Formula, Symmetry, System, expt., Theory, Remark, Result
ZrMoS3Te, "P3m1, No. 156", -, -, HSE06+D3(BJ), -, density of electronic states g(E) within roughly 0.2 eV on either side of the Fermi level 0.205 states/eV per atom; spin polarisation in the vicinity of the Fermi level 37.23 %; Hill shear modulus 23.24 GPa; Hill Young's modulus E_H 62.17 GPa; second-order elastic constant C11 134.9 GPa; second-order elastic constant C12 101.1 GPa
ScNbRuFe, "F-43m, No. 216", -, -, LDA, -, density of electronic states g(E) within roughly 0.2 eV on either side of the Fermi level 0.290 states/eV per atom; mean magnitude of the group velocity on the Fermi surface 3.109 10⁵ m/s
Pt2CuAl, "P4/mmm, No. 123", -, -, M06-SX, -, density of electronic states g(E) within roughly 0.2 eV on either side of the Fermi level 0.147 states/eV per atom
MgSc2Ni, "P4/mmm, No. 123", -, -, LDA, -, density of electronic states g(E) within roughly 0.2 eV on either side of the Fermi level 0.760 states/eV per atom; mean magnitude of the group velocity on the Fermi surface 3.307 10⁵ m/s
YPt5, "F-43m, No. 216", -, -, WC, -, density of electronic states g(E) within roughly 0.2 eV on either side of the Fermi level 0.898 states/eV per atom
Pt8Ag, "I4/mmm, No. 139", -, -, vdW-DF3-opt1, -, density of electronic states g(E) within roughly 0.2 eV on either side of the Fermi level 1.506 states/eV per atom
NbTi4Mo, "P3m1, No. 156", -, -, r2SCAN+rVV10, -, density of electronic states g(E) within roughly 0.2 eV on either side of the Fermi level 1.371 states/eV per atom
L21 TiCo2Al, -, "+3.6% biaxial strain parallel to (001), zero out-of-plane strain", unstrained TiCo2Al (Fm-3m): ordered moment = 0.35 μB (for Co), r²SCAN, -, density of electronic states g(E) within roughly 0.2 eV on either side of the Fermi level 0.321 states/eV per atom; mean magnitude of the group velocity on the Fermi surface 4.272 10⁵ m/s; spin polarisation in the vicinity of the Fermi level 90.02 %; maximum site-projected spin moment 0.906 μ_B; E_strain 39.23 meV/atom; average in-plane stress (tensile positive) 13.03 GPa
Y2AuZnSi2, "P-6m2, No. 187", -, -, GGA-PBEsol, -, density of electronic states g(E) within roughly 0.2 eV on either side of the Fermi level 0.624 states/eV per atom
beta-niobium subnitride, -, -, -, HSE, -, density of electronic states g(E) within roughly 0.2 eV on either side of the Fermi level 0.299 states/eV per atom
LaCoSi, "P4/nmm, No. 129", -, -, GGA-PBEsol, -, density of electronic states g(E) within roughly 0.2 eV on either side of the Fermi level 0.516 states/eV per atom; spin polarisation in the vicinity of the Fermi level 37.04 %; maximum site-projected spin moment 0.350 μ_B
Y3Al, "Pm-3m, No. 221", -, -, AM05, -, density of electronic states g(E) within roughly 0.2 eV on either side of the Fermi level 1.194 states/eV per atom; mean magnitude of the group velocity on the Fermi surface 3.040 10⁵ m/s
WGeSi, I4mm, -, -, WC, -, density of electronic states g(E) within roughly 0.2 eV on either side of the Fermi level 0.154 states/eV per atom; mean magnitude of the group velocity on the Fermi surface 4.937 10⁵ m/s
ScRhIr2, "P4/mmm, No. 123", -, -, MS-B86bl, -, density of electronic states g(E) within roughly 0.2 eV on either side of the Fermi level 0.969 states/eV per atom; mean magnitude of the group velocity on the Fermi surface 4.110 10⁵ m/s
GeSi2C2Sn, "P3m1, No. 156", shear strain of +3.6% between the [1-100] and [11-20] directions, -, HSE12s, -, density of electronic states g(E) within roughly 0.2 eV on either side of the Fermi level 0.097 states/eV per atom
Cr3N2, "R-3m, No. 166", -, -, LDA, -, density of electronic states g(E) within roughly 0.2 eV on either side of the Fermi level 0.726 states/eV per atom
Ni2CuSn, "I4/mmm, No. 139", -, -, GGA-PBEsol, -, density of electronic states g(E) within roughly 0.2 eV on either side of the Fermi level 0.555 states/eV per atom; mean magnitude of the group velocity on the Fermi surface 5.217 10⁵ m/s
ScCo3B, "Pm-3m, No. 221", -, -, HISS, -, density of electronic states g(E) within roughly 0.2 eV on either side of the Fermi level 0.374 states/eV per atom; spin polarisation in the vicinity of the Fermi level -51.29 %; maximum site-projected spin moment 2.038 μ_B
SrCuSn, "P63/mmc, No. 194", lattice parameters set to SrCuGe values, -, HSE03, -, density of electronic states g(E) within roughly 0.2 eV on either side of the Fermi level 0.431 states/eV per atom
La2PtCuC, P4/mmm, on the lattice of La2CoCuC, -, vdW-DF, -, density of electronic states g(E) within roughly 0.2 eV on either side of the Fermi level 0.733 states/eV per atom
Cu3Au-type TaIr3, -, pressurized to 4 GPa, -, rSCAN, -, density of electronic states g(E) within roughly 0.2 eV on either side of the Fermi level 0.312 states/eV per atom; mean magnitude of the group velocity on the Fermi surface 6.714 10⁵ m/s
omega-columbium, "P6/mmm, No. 191", -, -, HSE, -, density of electronic states g(E) within roughly 0.2 eV on either side of the Fermi level 0.843 states/eV per atom; mean magnitude of the group velocity on the Fermi surface 5.397 10⁵ m/s
MgPt6Sn, "P4/mmm, No. 123", -, -, GGA-PBEsol, -, density of electronic states g(E) within roughly 0.2 eV on either side of the Fermi level 0.680 states/eV per atom; Hill shear modulus 84.00 GPa; Hill Young's modulus E_H 223.8 GPa; second-order elastic constant C11 306.6 GPa; second-order elastic constant C12 181.0 GPa; second-order elastic constant C13 181.8 GPa
B1 cadmium monoxide, -, -, -, LDA, -, density of electronic states g(E) within roughly 0.2 eV on either side of the Fermi level 0.253 states/eV per atom; mean magnitude of the group velocity on the Fermi surface 2.312 10⁵ m/s
TiRh4Zn2Ga, "P4/mmm, No. 123", -, -, HSE, -, density of electronic states g(E) within roughly 0.2 eV on either side of the Fermi level 0.156 states/eV per atom
In3S, "R-3m, No. 166", lattice parameters set to In3Se values, -, GGA-PBEsol, -, density of electronic states g(E) within roughly 0.2 eV on either side of the Fermi level 0.365 states/eV per atom; mean magnitude of the group velocity on the Fermi surface 8.641 10⁵ m/s; polarization-averaged intraband plasma energy 5.599 eV; ω_p ∥ c 5.875 eV; directionally averaged resistivity–mean free path product 15.18 10⁻¹⁶ Ω m²; basal-plane ρλ 16.56 10⁻¹⁶ Ω m²
Au3Cu, "Pm-3m, No. 221", -, -, WC, "doubtful: the k-mesh, or the interpolation on it, may be too coarse", density of electronic states g(E) within roughly 0.2 eV on either side of the Fermi level 0.331 states/eV per atom; mean magnitude of the group velocity on the Fermi surface 8.230 10⁵ m/s
RuIn2, "P4/mmm, No. 123", -, -, rSCAN, -, density of electronic states g(E) within roughly 0.2 eV on either side of the Fermi level 0.427 states/eV per atom; mean magnitude of the group velocity on the Fermi surface 7.711 10⁵ m/s
C54 TiGe2, Fddd, -, -, HSE, -, density of electronic states g(E) within roughly 0.2 eV on either side of the Fermi level 0.262 states/eV per atom
RhPd3, "I4/mmm, No. 139", -, -, GGA-PBEsol, doubtful: two programs disagree under PBEsol, density of electronic states g(E) within roughly 0.2 eV on either side of the Fermi level 1.845 states/eV per atom; maximum site-projected spin moment 0.541 μ_B; polarization-averaged intraband plasma energy 6.102 eV; free-carrier plasma energy in the ab plane 6.485 eV
Cr2Fe, "Cmcm, No. 63", -, -, r2SCAN+SOC, -, density of electronic states g(E) within roughly 0.2 eV on either side of the Fermi level 0.775 states/eV per atom; maximum site-projected spin moment 2.466 μ_B; maximum on-site orbital magnetic moment (absolute value) 0.039 μ_B
Ti3VC2Ga2, P3m1, -, -, HSE, -, density of electronic states g(E) within roughly 0.2 eV on either side of the Fermi level 0.298 states/eV per atom